Calculated properties

Hf3 O8 Si1 (C2/m, no. 12), +2% (010) biaxial strain by PBE => V/N 11.8 Å3/atom
Pd3P (I-4) by LDA => near-Fermi-level density of states (DOS, window half-width ≈ 0.4 eV) 0.412 states/eV per atom
MnTiO<sub>3</sub>-II, -3% (0001) biaxial strain by mBJ => largest on-site spin moment 4.379 μB [measured: unstrained MnTiO3 (R3c): ordered moment 3.9 μB (for Mn, at 2 K, by neutron diffraction)]
Lu2AsPO8 (I-4m2) by PBEsol (remark: doubtful) => harmonic mean of the directional hole effective masses 3.211 mₑ
zinc-blende HgSe by PBEsol => V/N 29.0 Å3/atom [measured: volume 28.07 Å³/atom (diffraction)]
Al2 As1 P1 (R3m, no. 160), +2.25% (11-20) biaxial strain by GFN1-xTB (tight binding) => V/N 22.1 Å3/atom
C1 Fe1 Mn2 Sn1 (P4/mmm, no. 123), under uniaxial strain of -1.5% in the [100] direction by PBE => c-axis lattice parameter 3.912 Å, ρ<sub>calc</sub> 8.500 g/cm3, avg. NN distance r<sub>NN</sub> 2.087 Å, min. Sn–1NN distance 2.721 Å, longest Sn bond length in the first coordination shell 2.754 Å, mean transverse normal strain 0.230 %
Ge2 O6 Sn1 (C2, no. 5), +1.2% (001) biaxial strain by r2SCAN => V/N 15.0 Å3/atom
Bi1 Cd1 Sb1 Te4, freestanding sheet by rSCAN => conduction band minimum below the vacuum level 4.47 eV
Al1 Sb1 (Pa-3, no. 205) by r2SCAN (remark: doubtful: it includes the strain energy of another functional's geometry) => heat of formation -0.12 eV per atom [measured: Al1 Sb1 (zincblende, F-43m): formation enthalpy -50.4 kJ/mol (298.15 K)]
Ba4 O15 Pb1 Sn5 (P4/mmm, no. 123), +6.75% shear, axes [100] and [001] by r2SCAN => avg. NN distance r<sub>NN</sub> 2.211 Å, min. Ba–1NN distance 2.828 Å, longest Ba bond length in the first coordination shell 3.021 Å
Ge2 Ni1 Pt1 (Pmn2<sub>1</sub>, no. 31), -1% (001) biaxial strain by r2SCAN => calculated bandgap 0.00 eV
TaNbN2 (Cm), -3% biaxial strain in the (010) plane by PBEsol => V/N 12.5 Å3/atom
Al1 C1 O1 Sc1 (P6<sub>3</sub>mc, no. 186) by PBEsol (remark: without LO-TO splitting) => maximum zone-center phonon frequency (no LO-TO splitting) 806 1/cm
Be4 Ga1 Re1 (F-43m, no. 216), under uniaxial strain of +2% in the [111] direction by PBEsol (remark: doubtful) => E<sub>strained</sub> − E<sub>unstrained</sub> 0.358 meV atom⁻¹
As1 Ga1 In1 P1 (Pmm2, no. 25), under uniaxial strain of +2.4% in the [010] direction by AM05 (remark: without LO-TO splitting) => maximum zone-center phonon frequency (no LO-TO splitting) 321 1/cm